Formula	Space group	Case	Functional	Mean atomic volume [A^3/atom]	lab value
ZnCd2S3	Imm2, #44	P = 3 GPa	GGA-PBE	22.9	-
Fe5Mn3Sc4	P63/mmc, #194	-	GGA-PBE	14.0	-
molybdenum mononitride	P63/mmc, #194	-1.6% isotropic strain within the (10-10) plane	PET-OMat-S (machine-learned potential)	9.9	unstrained MoN (P63mc): volume 10.01 Å³/atom (diffraction)
Sn2V	P6222, #180	-	GGA-PBEsol	19.1	Sn2V (Fddd): volume 20.24 Å³/atom (diffraction)